First-principles data

CsKPbO3 (No. 11)
functional: PBE+D3
remark: doubtful: it includes the strain energy of another functional's geometry
ΔE_mix vs. Cmcm Cs2PbO3 and Cmcm K2PbO3: -20.46 meV atom⁻¹

ZnAl (No. 166), (11-20) surface, 8.6 Å film
functional: WC
remark: doubtful: the k-mesh, or the interpolation on it, may be too coarse
DOS within ~0.2 eV of E_F: 0.335 states/eV per atom

MgZnAl4O8 (F-43m)
functional: HSE06+D3(BJ)
remark: doubtful: it includes the strain energy of another functional's geometry
ΔE_mix vs. Fd-3m MgAl2O4 and Fd-3m ZnAl2O4: -1.268 meV atom⁻¹

h-ScN (P63/mmc)
functional: DFT (PBE)
calculated VBM–CBM gap: 0.4 eV
measured: ScN (Fm-3m): band gap 0.9 eV

Sb8SeS11 (Pm)
functional: DFT-LDA
hole conductivity effective mass (directional harmonic mean): 0.951 m_0

BaSrCuO2Br (No. 160), (11-20) surface, 6.1 Å film
functional: HSE06 hybrid DFT
calculated VBM–CBM gap: 2.6 eV

ScBiO3 (No. 161)
functional: MACE-MPA-0 (machine-learned potential)
atomic volume: 14 A^3/atom
measured: ScBiO3 (C2): volume 13.73 Å³/atom (diffraction)

ordered In0.5Al0.5N (No. 122), (1 1 0) surface, 10.0 Å film
functional: DFT (PBEsol)
ionization potential (IP): 5.4 eV

tetradymite-type Sb2SeTe2 (R-3m), sheet, 2 layers
functional: HSE06 hybrid DFT
calculated VBM–CBM gap: 0.6 eV
measured: bulk Sb2SeTe2 (R-3m): band gap 0.34 eV (296 K, optical transmission)

BiSbSeTe2 (No. 160), sheet, 1 layer
functional: DFT-LDA
remark: doubtful
EA: 4.6 eV

C15 ZrV2
functional: DFT-LDA
remark: doubtful
DOS within ~0.4 eV of E_F: 1.795 states/eV per atom

Mn3Sn, (0001) film, about 8 Å thick
functional: DFT (PBEsol)
DOS within ~0.2 eV of E_F: 1.130 states/eV per atom
spin polarization P close to the Fermi level: -3.84 %
largest on-site spin moment: 2.618 Bohr magnetons

BST50 (No. 107), neutral V_Ti defect, 30-atom cell
functional: DFT (PBEsol)
remark: doubtful: the moment doesn't fit the electron count, so bands are partly filled on this k-mesh
total magnetic moment per cell: 3.758 Bohr magnetons
largest on-site spin moment: 0.459 Bohr magnetons

PbSiGe2 (No. 31), (1 0 0) surface, 6.3 Å film
functional: DFT-LDA
remark: doubtful
DOS within ~0.2 eV of E_F: 0.254 states/eV per atom

GaSc2SbSeTe5 (No. 6)
functional: DFT (PBE)
calculated VBM–CBM gap: 0.0 eV

ordered Ge0.6Si0.4 (No. 166), neutral Ge_Si defect (next to 4 Ge), 30-atom cell, Ge-rich
functional: r2SCAN meta-GGA
remark: doubtful: it includes the strain energy of another functional's geometry
formation energy E_f: 0.0 eV

ordered Sn0.75Si0.25 (No. 122)
functional: vdW-DF-cx
DOS within ~0.4 eV of E_F: 0.475 states/eV per atom
ΔH_mix from the I41/amd end members Sn and Si: 85.49 meV atom⁻¹

ordered Ge0.5Si0.5O2 (No. 20), neutral Si_Ge defect, 24-atom cell
functional: HSE06@PBE
calculated largest energy gap near the Fermi level: 6.517 eV
calculated gap between the highest occupied and lowest unoccupied levels: 6.517 eV

2H-tin(IV) sulfide (No. 164), sheet, 4 layers
functional: PBE+D3(BJ)
EA: 5.2 eV
measured: SnS2 (P-3m1): electron affinity 4.2 eV

InN (F-43m)
functional: DFT (PBE)
remark: doubtful
v_L (polycrystal): 5.304 km s⁻¹
polycrystalline transverse sound velocity: 2.734 km s⁻¹
elastic-constant Debye temperature T_D: 360.9 K
measured: InN (P63mc): Debye temperature 660 K (calorimetric, fit over narrow temperature range, heat capacity Debye fit)

Sn2S2SeTe (P3m1), neutral Se-on-S antisite (site 1 of 4), 36-atom cell, from the pure elements
functional: SevenNet-l3i5 (machine-learned potential)
remark: doubtful: it includes the strain energy of another functional's geometry
formation energy E_f: 0.1 eV

Li4RhH4 (No. 87), F_H defect, 1 in 16
functional: SevenNet-l3i5 (machine-learned potential)
substitution energy: -3.5 eV

Ge2N2O (No. 36), (0 1 0) surface, 5.8 Å film
functional: HSE06@PBE
calculated smallest valence-to-conduction band gap at the same k-point: 2.618 eV

Cs4Hg2TeS3 (No. 6)
functional: PET-MAD-S 1.6 (machine-learned potential)
elastic-constant Debye temperature T_D: 86.76 K

rock-salt lanthanum antimonide (No. 225), neutral Sb_i defect, 32-atom cell, La-rich
functional: r2SCAN+rVV10
remark: doubtful: it includes the strain energy of another functional's geometry
formation energy E_f: 6.0 eV

Bi6Sb2SeS11, sheet
functional: PBEsol+D3(BJ)
remark: doubtful
EA: 5.5 eV

InAlAs2 (R3m), neutral Al vacancy (site 1 of 2), 32-atom cell
functional: DFT (PBEsol)
average outward relaxation of the first-neighbor shell around the defect: -0.266 Å
largest host-atom relaxation distance: 0.803 Å

cubic SrSnO3 (Pm-3m)
functional: r2SCAN meta-GGA
atomic volume: 13 A^3/atom
measured: SrSnO3 (Pnma): volume 13.13 Å³/atom (diffraction)

antifluorite potassium sulphide
functional: HSE06@PBE
calculated VBM–CBM gap: 3.6 eV

Mg2PBr (No. 160), (11-20) surface, 4.2 Å film
functional: DFT (PBE)
calculated VBM–CBM gap: 1.8 eV

Sb2Se2Te (R3m), sheet, 1 layer
functional: PBE0@PBE
calculated VBM–CBM gap: 1.6 eV

pyrite-type palladium diselenide
functional: DFT-LDA
heat of formation: -0.3 eV per atom